We ran HSE on chromium thiobromide (Pmmn) and found that its computed direct band gap is 1.78 eV. Measurements on it find an optical gap of 1.34 eV (295 K, exciton resonance from polarised reflectance).
When Na1 P2 Re1 (P63/mmc) is calculated with HSE, the computed direct band gap is 1.62 eV.
We ran HSE on LuOCl (P4/nmm) and found that its computed direct band gap is 6.16 eV, its density is 6.69 g cm⁻³ and its energy relative to the most stable decomposition products is 73 meV atom⁻¹.
When Ge1 K1 S4 Y1 (P21) is calculated with HSE, the computed direct band gap is 3.54 eV. When it is measured, the band gap is 3.15 eV.
When WO3 (R3c) is calculated with HSE, the computed direct band gap is 3.74 eV. When WO3 (P21/c) is measured, the smallest direct gap is 3.5 eV (direct optical gap, photoelectrochemical).
When ordered CsBr2.25Cl0.75 (Pm) is calculated with HSE, the computed direct band gap is 3.46 eV.
When Be1 K2 Sb2 Sn1 (P-6m2) is calculated with r²SCAN, the computed direct band gap is 1.40 eV.
When tetragonal silver monoiodide is calculated with HSE, the computed direct band gap is 2.38 eV. Measurements on AgI (P63mc) find a band gap of 2.8 eV.